DFT results

| formula | symmetry | case | theory | volume [Å³/atom] | lab value |
|---|---|---|---|---|---|
| AgK2O4Sb | I-4 | (001) in-plane biaxial strain of -2% | r2SCAN+SOC | 18.1 | - |
| hexagonal B2Ti | - | uniaxial [11-20] strain of -1.5% | MS1 | 8.5 | unstrained B2Ti (P6/mmm): volume 8.55 Å³/atom (diffraction) |
| Zn2Hg2SeS3 | P1 | - | PBEsol | 22.5 | - |
| palmierite-type Ba3Nb2O8 | - | (10-10) in-plane biaxial strain of -2% | r2SCAN | 17.1 | unstrained Ba3Nb2O8 (R-3m): volume 17.29 Å³/atom (diffraction) |
| calcium gold hydride CaAuH3 | R3m | - | HSE06 | 12.9 | - |
| AgCuZnSiSe4 | I-4 | - | HSE06 | 23.0 | - |
| ordered TiTa0.5Nb0.5C2 | P2/m | - | r2SCAN+SOC | 10.7 | - |
| Al2As2InP | Imm2 | - | GFN1-xTB (tight binding) | 22.8 | - |
| RhSn2 intermetallic | Fm-3m | (001) in-plane biaxial strain of -2% | PET-MAD-S 1.6 (machine-learned potential) | 20.8 | unstrained RhSn2 (I4/mcm): volume 19.25 Å³/atom (diffraction) |
| CGe3Si2 | Imm2 | at a pressure of 10 GPa | LDA | 15.9 | - |
| ordered Ga0.2Al0.8N | R3m | at a pressure of 8 GPa | PBEsol | 10.3 | - |
| anti-NiAs-type NNb | - | uniaxial [0001] strain of -1.6% | r2SCAN+rVV10 | 10.5 | unstrained NNb (P63/mmc): volume 10.55 Å³/atom (diffraction) |
| ordered Cd0.2Zn0.8S0.6Te0.4 | R3m | at a pressure of 2 GPa | MACE-MPA-0 (machine-learned potential) | 24.2 | - |
| yttrium rhodium silicide Y2RhSi2 | P4/mbm | - | r2SCAN+rVV10 | 19.0 | - |
| Ca2Mg4Pd3Pt intermetallic | Amm2 | - | PBEsol | 20.4 | - |
| Cs2AgBiBr6 | Fm-3m | +0.5% biaxial strain in the (001) plane | PBEsol | 35.2 | - |
| Zn2Al intermetallic | I4/mmm | - | vdW-DF3-opt2 | 15.8 | - |
| Rb2KAu3Bi2 intermetallic | R-3m | at a pressure of 2 GPa | vdW-DF-cx | 29.9 | - |
| lanthanum nickel phosphide LaNi2P2 | I4/mmm | - | BEEF-vdW | 15.6 | volume 15.47 Å³/atom (diffraction) |
| ordered MgGeP1.5As0.5 | C2 | - | SevenNet-l3i5+D3(BJ) (machine-learned potential) | 22.4 | - |
| ordered BeGeP1.5Sb0.5 | C2 | - | SCAN | 19.1 | - |
| Be3Cd3SeTe5 | P3m1 | - | PBEsol | 26.9 | - |
| ordered SnSe0.75Te0.25 | R-3m | - | PET-MAD-S 1.6 (machine-learned potential) | 28.7 | - |
| YSc3 intermetallic | P6_3/mmc | - | r2SCAN | 26.9 | - |